First-principles data

Mn3O4 (space group I41/amd); r²SCAN; formation energy per atom: -2.06 eV atom⁻¹; vs observed: formation enthalpy -336.5 kcal/mol
SnAuK (space group P63/mmc); GGA-PBE; mean atomic volume: 33.8 Å³ per atom
OsB (space group P63/mmc); r²SCAN; shear modulus of elasticity: 159 GPa; Young's modulus: 416 GPa
FeRb2I2Br2 (space group P2); r2SCAN+U; mean atomic volume: 50.5 Å³ per atom
Ti3Fe4P8 (space group P-3m1); r2SCAN+rVV10; computed electronic band gap: 0.00 eV
ZnWZr (space group P-4m2); GGA-PBE; formation energy per atom: -0.11 eV atom⁻¹
Bi2MnTe4 (space group R-3m); r2SCAN+rVV10; site magnetic moment (max.): 4.47 μ_B; magnetisation μ_0M: 0.00 T; energy change from FM to the most stable non-FM ordering: -2 meV per magnetic atom; vs observed: ordered moment 4.04 μB (for Mn, 10 K, neutron powder diffraction)
WTaKO6 (space group Ima2); r²SCAN; calculated density: 5.88 g/cm3; E_compound − E_competing phases: -10 meV atom⁻¹; cohesive energy (E_coh): 6.45 eV atom⁻¹
In4Pt2Th5 (space group Pbam); PBEsol, quasi-harmonic to first order; average linear thermal expansion coefficient at 300 K (PBEsol): 9.9 10⁻⁶/K; average linear thermal expansion coefficient from 300 to 1000 K calculated with PBEsol: 10.1 10⁻⁶/K; average Grüneisen parameter at 300 K (PBEsol): 1.66; isochoric thermal pressure coefficient at 300 K calculated with the PBEsol functional: 2.68 MPa/K
MgO2H2 (space group Fdd2); vdW-DF-cx; E_compound − E_competing phases: 33 meV atom⁻¹
VTiLa2O6 (space group P21/c); r²SCAN; mean atomic volume: 12.3 Å³ per atom
SrGeRuO5 (space group C2/c); a learned potential, which relaxed it where DFT didn't; equilibrium volume predicted by a machine-learned interatomic potential: 12.60 Å³ per atom; formation energy (MLIP relaxation, no DFT): -2.041 eV atom⁻¹; ML-potential energy above competing phases at the potential's own optimised structure: 36 meV atom⁻¹
V2O5 (space group C2/m); HSE; computed lowest direct bandgap: 3.97 eV; vs observed: V2O5 (Pmmn): smallest direct gap 2.3 eV (powder, diffuse reflectance)
CrFe3O6 (space group C2); r2SCAN+U; formation energy per atom: -1.82 eV atom⁻¹
BeMnPN3 (space group Cc); r2SCAN+rVV10; formation energy per atom: -0.94 eV atom⁻¹
Ca3CsI6 (space group P-1); HSE; computed lowest direct bandgap: 1.91 eV; computed band-gap energy (incl. SOC): 1.86 eV
InPdLa (space group P-62m); GGA-PBE; calculated density: 8.11 g/cm3; E_compound − E_competing phases: -45 meV atom⁻¹; cohesive energy (E_coh): 4.23 eV atom⁻¹; electronic density of states at the Fermi level N(E_F): 0.97 per eV per atom
Cr2VF6 (space group P21/c); r2SCAN+U; mean atomic volume: 12.7 Å³ per atom
Ba2MnFeO6 (space group P-3m1); r2SCAN+U; net spin moment: 0.00 μB/atom
Ta3B8 (space group P6/mmm); GGA-PBE; calculated density: 9.83 g/cm3; E_compound − E_competing phases: -4 meV atom⁻¹; cohesive energy (E_coh): 7.31 eV atom⁻¹; electronic density of states at the Fermi level N(E_F): 0.25 per eV per atom
ordered MnSe0.5S0.5 (space group I-42d); a study of an altermagnet's splitting in HSE06 (with r2SCAN+rVV10's k-mesh correction); HSE06 mean altermagnetic band splitting: 0.054 eV
alpha-AlCaF5 (space group C2/c); GGA-PBE; net spin moment: 0.00 μB/atom
RuLiO3 (space group R3c); r²SCAN; site magnetic moment (max.): 1.27 μ_B; magnetisation μ_0M: 0.00 T; energy change from FM to the most stable non-FM ordering: -220 meV per magnetic atom
CaMnPF (space group P4/nmm), transition: Néel; PBE linear response; θ_CW (linear response): -4011 K